DFT results

compound & symmetry & functional & result & experimental value \\
\hline
Ba$_3$RhCu & P2$_1$/m & r2SCAN meta-GGA & mean interband ε2 from 800 to 2500 nm 23 & - \\
La$_3$Cu$_2$Sn$_3$ & Cmcm & r2SCAN meta-GGA & volume 26.0 Å³/atom & - \\
Sc$_5$Mg$_2$Rh$_2$Pd & P4/mbm & r2SCAN meta-GGA & electrons per atom (filled shells, Sc 3d) 1.8; band centre from the Fermi level (filled shells, Sc 3d) -1.82 eV; electrons per atom (filled shells, Rh 4d) 8.5; band centre from the Fermi level (filled shells, Rh 4d) -2.82 eV; electrons per atom (filled shells, Pd 4d) 9.3; band centre from the Fermi level (filled shells, Pd 4d) -3.62 eV & - \\
TlPb$_2$NpBr$_8$ & P2/m & r2SCAN+U & mean Bader basin volume (Tl) 32.9 Å³; mean Bader basin volume (Pb) 26.5 Å³; mean Bader basin volume (Np) 22.4 Å³; mean Bader basin volume (Br) 42.1 Å³ & - \\
CsCrW2O8 & P-3m1 & r2SCAN+U & electron mass (in the ab plane) 2.2 m_e & - \\
La$_4$CuAl$_3$O$_{12}$ & Im-3m & r2SCAN meta-GGA & shear modulus 134 GPa; Young's modulus 330 GPa; Poisson ratio 0.23; density 6.72 g/cm³; hydrostatic bulk modulus 206 GPa; universal anisotropy index 0.06 & - \\
AgCuBr$_6$ & P-1 & r2SCAN+rVV10 & electron mass (along b) 0.52 m_e; electron mass (at 3° from the normal to the bc plane) 4.8 m_e; electron mass (at 30° from [011]) 42 m_e & - \\
Mn$_6$Si$_2$B & P-62m & r2SCAN meta-GGA & reflectance (450 nm) 46 %; reflectance (550 nm) 51 %; reflectance (633 nm) 53 %; reflectance (650 nm) 53 % & - \\
Zr2(PO4)2(SO4) & Pc & r2SCAN meta-GGA & calculated least direct gap 5.06 eV & - \\
TcAuAl$_2$ & P4/mmm & r2SCAN meta-GGA & plasma frequency 5.11 eV; rms Fermi velocity 8.44 ×10⁵ m/s; resistivity times mean free path 16.3 ×10⁻¹⁶ Ω m²; lowest plasma frequency 5.01 eV; highest plasma frequency 5.31 eV; resistivity times mean free path along best axis 16.0 ×10⁻¹⁶ Ω m² & - \\
CrRh$_3$Ir$_6$ & P2$_1$/m & r2SCAN meta-GGA & magnetic moment 0.00 μB/atom & - \\
La$_2$PdGa$_2$ & C2/m & r2SCAN meta-GGA & interband ε2 (0.5 eV) 50; interband ε2 (0.75 eV) 38; interband ε2 (1 eV) 39; interband ε2 (1.25 eV) 37; interband ε2 (1.5 eV) 30; interband ε2 (2 eV) 24 & - \\
CaCr$_2$(P$_2$O$_7$)$_2$ & P1 & r2SCAN+U & electron mass (along c) 1.0 m_e & - \\
C$_8$H$_4$Br$_6$ & C2/c & r2SCAN+rVV10 & mean Bader charge (C) -0.02 e; mean Bader charge (H) 0.09 e; mean Bader charge (Br) -0.04 e & - \\
K8HBr3Cl4 & R-3m & r2SCAN+rVV10 & volume 31.5 Å³/atom & - \\
K2S2O6 & P321 & r2SCAN with spin–orbit coupling & valence spin splitting 0.00 meV; conduction spin splitting 0.00 meV & - \\
Au$_{12}$Ge & Im-3 & r2SCAN meta-GGA & field gradient Vzz (Ge) 0.00 ×10²¹ V/m² & - \\
LaPd$_3$Al$_5$ & Cmcm & r2SCAN meta-GGA & electrons per atom (filled shells, La 5d) 1.9; band centre from the Fermi level (filled shells, La 5d) -1.96 eV; electrons per atom (filled shells, La 4f) 0.1; band centre from the Fermi level (filled shells, La 4f) -1.61 eV; electrons per atom (filled shells, Pd 4d) 9.3; band centre from the Fermi level (filled shells, Pd 4d) -4.04 eV & - \\
Ru$_2$TaIn & P4/mmm & r2SCAN meta-GGA & mean Bader charge (Ru) -0.96 e; mean Bader charge (Ta) 1.43 e; mean Bader charge (In) 0.48 e & - \\
Sc2PTe & R-3m & r2SCAN meta-GGA & field gradient Vzz (Te) 5.64 ×10²¹ V/m²; field gradient's asymmetry (Te) 0.00 & - \\
Ni$_3$Cu$_2$Al$_2$ & C2/m & r2SCAN meta-GGA & field gradient Vzz (Cu) -2.62 ×10²¹ V/m²; field gradient's asymmetry (Cu) 0.42; quadrupole coupling size (Cu) 13.9 MHz; highest NQR line (Cu) 7.17 MHz; field gradient Vzz (Al) 0.91 ×10²¹ V/m²; field gradient's asymmetry (Al) 0.07 & - \\
zinc(II) sulfide (ZnS) & P3m1 & r2SCAN shifted to the HSE06 gap & refractive index at long wavelengths 2.28; electronic permittivity 5.20; refractive index at 589 nm 2.37; birefringence at long wavelengths 0.006; birefringence at 589 nm 0.007; Abbe number 20 & ZnS (F-43m): refractive index = 2.34 (at 671 nm); ZnS (wurtzite, P63mc): size of the birefringence = 0.02; ZnS (zincblende, F-43m): electronic permittivity = 5.07 \\
Ta$_4$Rh$_5$ & I4/mmm & r2SCAN meta-GGA & nearest neighbours (Ta–Rh) 2.64 Å & - \\
Li$_3$TiV$_2$O$_6$ & P-1 & r2SCAN+U & electron density of states mass 2.9 m_e; effective density of conduction states at 300 K 1.3e+20 per cm³; distance to the next conduction band of its spin 0.41 eV; hole mass 10 m_e; hole density of states mass 7.4 m_e; effective density of valence states at 300 K 5e+20 per cm³ & - \\